First-principles data

| Formula | Symmetry | System | Theory | Remark | Result | expt. |
|---|---|---|---|---|---|---|
| Cd$_4$SeTe$_3$ | P3m1 | +1% biaxial strain in the (0001) plane | PET-OMAD-S (machine-learned potential) | - | E(ε) − E(0) 1.524 meV atom⁻¹; direction-averaged in-plane stress σ$_{ip}$ (positive for tension) 0.703 GPa | - |
| TiV$_3$O$_8$ | Cm | -1.2% biaxial strain in the (001) plane | r2SCAN meta-GGA | - | longest center-to-vertex distance in the V coordination polyhedron 2.078 angstrom; (001) out-of-plane strain 1.175 % | - |
| Zr$_2$NiP | P2$_1$/m | +0.8% biaxial strain in the (001) plane | DFT (PBE) | - | lattice constant a 5.305 angstrom; b-axis length 3.677 angstrom; length of lattice vector c 7.440 angstrom; volumetric mass density 6.659 g cm⁻³; average nearest-neighbor distance 2.511 angstrom; smallest first-neighbour distance of zirconium 2.674 angstrom | Zr2NiP (P21/m): a = 5.264, b = 3.676, c = 7.293 Å (experimental cell quoted from ICSD 84826, on the paper's own axes) |
| HfTi$_3$Si$_4$ | Pmmm | - | r2SCAN meta-GGA | - | lattice constant a 3.701 angstrom; b-axis length 4.288 angstrom; length of lattice vector c 7.642 angstrom; volumetric mass density 5.948 g cm⁻³; average nearest-neighbor distance 2.642 angstrom; smallest first-neighbour distance of hafnium 2.706 angstrom | - |
| Ga$_2$SeS | P6$_3$mc | +1.5% biaxial strain in the (0001) plane | PBE+D3(BJ) | doubtful | ε$_s$ 9.8 | - |
| Ga$_3$P$_2$N | Cmc2$_1$ | - | DFT (PBEsol) | - | atomic volume 16.7 Å³ per atom | - |
| Be4SeS3 | P-43m | - | DFT (PBEsol) | without LO-TO splitting | highest-frequency Γ mode without LO–TO splitting 658 1/cm | - |
| Ge$_3$HfO$_8$ | Immm | -0.75% uniaxial strain along [010] | PET-MAD-S 1.6 (machine-learned potential) | - | E(ε) − E(0) 0.631 meV atom⁻¹; uniaxial stress (tension positive) -2.751 GPa | - |
| Mo4GaSe8 | F-43m | - | r2SCAN meta-GGA | doubtful: it includes the strain energy of another functional's geometry | formation energy per atom -0.68 eV atom⁻¹ | - |
| Hf$_2$PtS$_5$Se | - | sheet | WC | doubtful | average electron effective mass 1.48 m_0 | - |
| cubic zirconium(IV) oxide | Fm$\bar{3}$m | - | DFT (PBE) | - | atomic volume 11.2 Å³ per atom | volume 11.34 Å³/atom (diffraction) |
| BeCdSi$_2$P$_4$ | I$\bar{4}$ | - | HSE06@PBE | - | calculated min. direct gap 2.083 eV | - |
| CSiO4 | F-43m | - | DFT (PBE) | - | VRH shear modulus G 67.32 GPa; VRH-averaged elastic modulus E 178.9 GPa; C11 227.8 GPa; C12 146.8 GPa; C44 94.63 GPa | - |
| Cd$_2$SnSiO$_6$ | Fm$\bar{3}$m | - | DFT (PBEsol) | - | volumetric mass density 7.173 g cm⁻³; average nearest-neighbor distance 1.979 angstrom; lattice constant a 7.566 angstrom; ⟨d$_{NN}$⟩ (Sn site, 6-fold coordination) 2.007 angstrom | - |
| Ge$_4$Si$_3$C | P3m1 | - | MS2 | - | average DOS within approximately ±0.2 eV of the Fermi level 0.078 states/eV per atom | - |
| K$_3$LiO$_2$ | Pn$\bar{3}$m | - | DFT (PBEsol) | - | hole effective mass (harmonic mean over directions) 3.841 m_0 | - |
| AuFeV$_2$O$_8$ | P2$_1$/m | - | PBE+U | - | net magnetization 0.00 μB/atom | - |
| Ti2Pt2SiGe | P-4m2 | -0.8% biaxial strain in the (001) plane | DFT (PBE) | - | atomic volume 17.4 Å³ per atom | - |
| KVSO6 | P212121 | - | DFT-LDA | doubtful: the cell may not be fully relaxed | hole effective mass (harmonic mean over directions) 8.813 m_0 | - |
| InAlO$_3$ | P6$_3$/mmc | - | DFT (PBEsol) | - | atomic volume 10.9 Å³ per atom | - |
| YAlSe$_3$ | R32 | -3% biaxial strain in the (0001) plane, other dimensions held | MACE-MPA-0 (machine-learned potential) | - | E(ε) − E(0) 21.70 meV atom⁻¹; direction-averaged in-plane stress σ$_{ip}$ (positive for tension) -5.008 GPa | - |
| YGaN$_2$ | I4$_1$/amd | - | WC | - | calculated bandgap energy 1.58 eV | - |
| HfRuMoN$_3$ | I4mm | - | DFT-LDA | - | average DOS within approximately ±0.2 eV of the Fermi level 0.757 states/eV per atom | - |
| Pb2Si3C3Sn2 | R3m | - | MACE-MPA-0 (machine-learned potential) | without LO-TO splitting | highest-frequency Γ mode without LO–TO splitting 671 1/cm | - |
| InBiSb$_4$Se$_6$Te$_3$ | - | sheet | DFT (PBEsol) | - | lattice constant a 4.088 angstrom; b-axis length 21.28 angstrom; average nearest-neighbor distance 2.827 angstrom; vertical distance between the top and bottom atoms 7.168 angstrom; smallest first-neighbour distance of indium 2.704 angstrom; longest center-to-vertex distance in the In coordination polyhedron 2.714 angstrom | - |
| TaNbP$_2$ | P$\bar{6}$m2 | at 4 GPa | r²SCAN+rVV10 | - | lowest zone-center optical phonon frequency (negative if imaginary) 193.0 1/cm | - |
| MgHgZnTe3 | P3m1 | -1.5% biaxial strain in the (0001) plane | DFT (PBEsol) | - | calculated bandgap energy 0.30 eV | - |
| Cd$_7$HgSe$_6$Te$_2$ | Amm2 | - | HSE06@PBE | - | calculated bandgap energy 0.98 eV | - |
| Co$_3$Ru$_2$PtSi$_3$ | Amm2 | - | DFT (PBEsol) | - | formation energy per atom -0.30 eV atom⁻¹ | - |
| Ge$_5$Si$_9$ | C2 | +0.8% biaxial strain in the (001) plane | DFT (PBE) | - | hole effective mass (harmonic mean over directions) 0.174 m_0; E(ε) − E(0) 1.405 meV atom⁻¹; direction-averaged in-plane stress σ$_{ip}$ (positive for tension) 1.314 GPa | - |
| Ba$_2$HfTaO$_6$ | P4/mmm | -2.4% uniaxial strain along [001] | r2SCAN meta-GGA | doubtful: the k-mesh, or the interpolation on it, may be too coarse | average DOS within approximately ±0.2 eV of the Fermi level 0.199 states/eV per atom | - |
| lead zirconate titanate 50/50 | Amm2 | - | MACE-MPA-0 (machine-learned potential) | doubtful: it relaxed to a cell whose proportions differ from the given one's by over 8% | bulk modulus K 65 GPa | PbZr0.5Ti0.5O3 (alloy): bulk modulus 76 GPa (ceramic, sample possibly porous) |